Calculated properties

zinc-blende CSn; GW (G₀W₀@PBE); calculated bandgap energy 1.3 eV
ZrHfSi2 [Pmmm]; DFT (r2SCAN); crystal density 7.549 g/cc; mean NN distance 2.710 Å; unit cell dimension a 3.775 Å; cell length b 3.890 Å; cell length c 4.881 Å; average nearest-neighbor distance at the 12-coordinate Hf site 2.972 Å
CdF8Zn3 [Pm-3m]; DFT (PBE); crystal density 5.465 g/cc; mean NN distance 2.234 Å; unit cell dimension a 5.192 Å; average nearest-neighbor distance at the 8-coordinate Zn site 2.226 Å
wurtzite CdS [P6_3mc]; PBE+D3; Hill shear modulus 14.69 GPa; E_VRH 40.66 GPa; elastic stiffness constant C11 80.80 GPa; elastic stiffness constant C12 52.21 GPa; elastic stiffness constant C13 43.74 GPa; vs measured: shear modulus = 15 GPa (hexagonal, polycrystal, 293 K), Young's modulus = 45 GPa, C11 = 81 GPa (hexagonal, single crystal), C12 = 52.12 GPa (quoted from Bolef et al.), C13 = 46.2 GPa (hexagonal, single crystal)
Al2LiNaO4 [C2/m]; DFT (PBEsol); unit cell dimension a 10.22 Å; cell length b 2.842 Å; cell length c 4.934 Å; crystal density 3.468 g/cc; mean NN distance 1.988 Å; cell angle beta (conventional cell) 98.96 degrees
AlC2CuO6 [R-3]; GW (G₀W₀@PBEsol); calculated bandgap energy 2.9 eV
AlB7N8 [Cmm2], -1.5% uniaxial strain along [100]; PBE+D3(BJ); V/N 9 Å³ per atom
CW [P6_3mc]; DFT (PBE) (remark: doubtful); mean magnitude of the group velocity on the Fermi surface 3.324 10⁵ m/s